First-principles data

trigonal Y3LuAl2O9 (P31m) by r2SCAN => volume 12.6 Å³/atom
hcp Ag by MEAM (force field) => volume 16.9 Å³/atom; vs expt.: volume 17.81 Å³/atom (diffraction)
rhombohedral BiSbSe2Te (R3m) by MACE-MPA-0+D3(BJ) (machine-learned potential) => volume 29.1 Å³/atom
CdMgW2O8 (P2) by PBE => volume 12.1 Å³/atom
orthorhombic TaTiSi2 (Pmmm) by PW91 => volume 15.4 Å³/atom
Cd2SeTe (P3m1) by bond-order (force field) => volume 30.7 Å³/atom
trigonal Zn2SeTe (P3m1) by RPBE => volume 28.6 Å³/atom
beta-tin Ge (I41/amd) by GFN1-xTB (tight binding) => volume 19.2 Å³/atom; vs expt.: Ge (Fd-3m): volume 22.64 Å³/atom (298 K, diffraction)
Hf2ZrCN2 (P-3m1) by SevenNet-l3i5 (machine-learned potential) => volume 12.1 Å³/atom
Sn2SSe (P21/m) by LDA => volume 24.3 Å³/atom
Cs2MoTlF6 (Fm-3m) by PBE => volume 21.9 Å³/atom; vs expt.: volume 20.72 Å³/atom (diffraction)
rhombohedral Pb4SnSeTe4 (R3m) by PET-OMAD-S (machine-learned potential) => volume 31.9 Å³/atom
orthorhombic ScAlGa (Imma) by r2SCAN => volume 17.5 Å³/atom
tetragonal ZrC (I4/mmm) by PBEsol => volume 12.7 Å³/atom; vs expt.: ZrC (Fm-3m): volume 12.98 Å³/atom (298 K, diffraction)
monoclinic GaAlInP2As (Cm) by r2SCAN => volume 22.9 Å³/atom
tetragonal ScGa2AlN4 (P-42m) by PBE => volume 12.2 Å³/atom
tetragonal Th2Cu (I4/mcm) by PBEsol => volume 24.3 Å³/atom; vs expt.: volume 26.00 Å³/atom (diffraction)
orthorhombic Y3Sb2As (Immm) by SevenNet-l3i5 (machine-learned potential) => volume 28.3 Å³/atom
trigonal Cs2MgCdBr6 (P-3m1) by PET-MAD-S 1.6+D3(BJ) (machine-learned potential) => volume 32.9 Å³/atom
orthorhombic InGaP2 (Pmn21) by PET-OMAD-S (machine-learned potential) => volume 22.6 Å³/atom
Mg3ZnSi4N8 (P1) by PBE => volume 10.8 Å³/atom
orthorhombic Ba2MgInGe2 (Pmm2) by PET-MAD-S 1.6 (machine-learned potential) => volume 31.3 Å³/atom
monoclinic SnGe2N4 (Pm) by PET-MAD-S 1.6 (machine-learned potential) => volume 13.7 Å³/atom
monoclinic GeSi2O6 (C2) by PBE => volume 13.3 Å³/atom
trigonal InAlSbAs (P3m1) by PET-MAD-S 1.6 (machine-learned potential) => volume 28.9 Å³/atom
TaBi (I41md) by SevenNet-0 (machine-learned potential) => volume 24.0 Å³/atom
NbCo3 (P63/mmc) by SevenNet-0 (machine-learned potential) => volume 12.1 Å³/atom
Cu2InAlO4 (P-3m1) by r2SCAN+rVV10 => volume 11.6 Å³/atom
3R-InSe by PBE+D3(BJ) => volume 29.3 Å³/atom
orthorhombic InGaAl2P3As (Pmm2) by GFN1-xTB (tight binding) => volume 22.7 Å³/atom
monoclinic Al6PSb4As (Pm) by PBEsol => volume 26.6 Å³/atom
hexagonal MnBi (P63/mmc) by CHGNet 0.3.0 (machine-learned potential) (remark: doubtful: it relaxed to a cell whose proportions differ from the given one's by over 8%) => volume 23.1 Å³/atom